Computed values

DFT-PBEsol gives cotunnite (lead chloride) a lattice constant a of 7.546 Å, a lattice constant b of 4.486 Å, a lattice constant c of 9.075 Å, a density of 6.013 g/cm³, a mean distance to the nearest neighbour of 2.848 Å and a shortest distance from Cl to its first shell of neighbours of 2.830 Å. Experiment gives it a = 7.608, b = 4.525, c = 9.03 Å (diffraction, on the paper's own axes) and a density of 5.98 g/cm³ (cotunnite).
DFT-PBEsol predicts that Li2NbBiO6 (R3) has a lattice constant a of 5.345 Å, a lattice constant c of 14.31 Å, a density of 5.791 g/cm³ and a mean distance to the nearest neighbour of 2.014 Å.